DFT results

crystal, space group, system, expt., method, remark, result
B2 ZrRu, Pm-3m, -, -, r²SCAN, -, ω_log (r2SCAN) 20.8 meV; twice the first moment of the Eliashberg function α²F(ω) in r2SCAN 77 meV²
tetragonal Hf₂TaNiH₄, P4/mmm, -, -, r²SCAN, -, total magnetic moment per atom 0.00 μ_B/atom
herzenbergite (SnS), -, -, volume 24.54 Å³/atom (diffraction), r²SCAN, -, cell volume per atom 25.5 Å³ per atom
In2Bi, Imma, -, -, r²SCAN, -, total magnetic moment per atom 0.00 μ_B/atom
SrPd3Zn2, P6/mmm, -, -, PBEsol, -, ΔEf -0.64 eV/atom
monoclinic NaAl(PO₄)F, C2/c, -, "density 3.29 g/cm³ (lacroixite, monoclinic)", r²SCAN, -, crystallographic density Dx 3.32 g/cm³; decomposition energy ΔEd (compound minus competing phases) -22 meV per atom; cohesive energy Ec 5.48 eV/atom
tetragonal Na₃NdBi₄, P4/mmm, -, -, r2SCAN+rVV10, -, cell volume per atom 28.8 Å³ per atom
orthorhombic KBeNbO₄, Pna2₁, -, -, r²SCAN, -, cell volume per atom 15.1 Å³ per atom
tetragonal TiGa₂, I4₁/amd, -, -, r2SCAN+rVV10, -, cell volume per atom 15.2 Å³ per atom
cubic UB₆, Pm3̄m, compare: mixture, -, PBE, -, volume per atom (PBE) 9.61 Å³ per atom; PBE formation energy -0.288 eV/atom; largest atom-resolved magnetic moment from GGA-PBE 2.20 Bohr magnetons
rhombohedral RbSiF₅, R32, -, -, r²SCAN, -, cell volume per atom 16.7 Å³ per atom
rhombohedral NbReO₆, R3, -, -, HSE06, -, computed E_gap 3.06 eV
orthorhombic HfTi₂B₄, Immm, -, -, r²SCAN, -, resistivity ρ at 300 K 13.2 uOhm cm
trigonal Rb₂PtF₆, P3̄m1, -, -, r²SCAN, -, clamped-ion dielectric permittivity ε(∞) 2.37; lowest Γ-point optical vibrational wavenumber 76 1/cm; maximum phonon frequency ω_max at Γ (with NAC) 604 1/cm
orthorhombic KBF₄, -, -, -, r2SCAN+rVV10, without LO-TO splitting, maximum zone-center phonon frequency (no LO-TO splitting) 1165 1/cm
hexagonal LiCdBO₃, -, -, volume 10.83 Å³/atom (diffraction), r²SCAN, -, cell volume per atom 10.8 Å³ per atom
orthorhombic LuNiB₄, Cmmm, -, -, "PET-OMat, Reuss's bound at 300 K, on a structure that the potential relaxed and DFT didn't", -, "KR (300 K, MLIP) 190.7 GPa"
Sr2Mg2Rh, P21/m, "wavelength: 633, thickness: 10", -, "PBEsol, for the best-conducting or the mean polarisation", -, lowest plasmon energy (best-conducting or mean polarization) 7.02 eV
RbPH2S4, Fdd2, -, -, r2SCAN+rVV10, -, total magnetic moment per atom 0.00 μ_B/atom
ScAc3O6, R3, -, -, "an independent-particle absorption spectrum (r2SCAN, shifted to HSE06's gap)", "by direct transitions alone, 0.46 eV above the indirect gap", E(α = 1 μm⁻¹) 5.26 eV
tetragonal ZnCN₂, I4̄m2, -, ZnCN2 (I-42d): band gap 4.32 eV (indirect gap), GW (G₀W₀@r2SCAN), -, computed E_gap 5.07 eV
CrFeCo2B2, Fmm2, -, -, PBE, -, total magnetic moment per atom 0.66 μ_B/atom
SrCd2As2, P-3m1, -, -, r2SCAN+rVV10, -, lowest Γ-point optical vibrational wavenumber 63 1/cm; maximum phonon frequency ω_max at Γ (with NAC) 204 1/cm
orthorhombic NiSnS, Pca2₁, -, -, r²SCAN, -, crystallographic density Dx 6.81 g/cm³; decomposition energy ΔEd (compound minus competing phases) 6 meV per atom; cohesive energy Ec 4.04 eV/atom; D(EF) 0.10 per eV per atom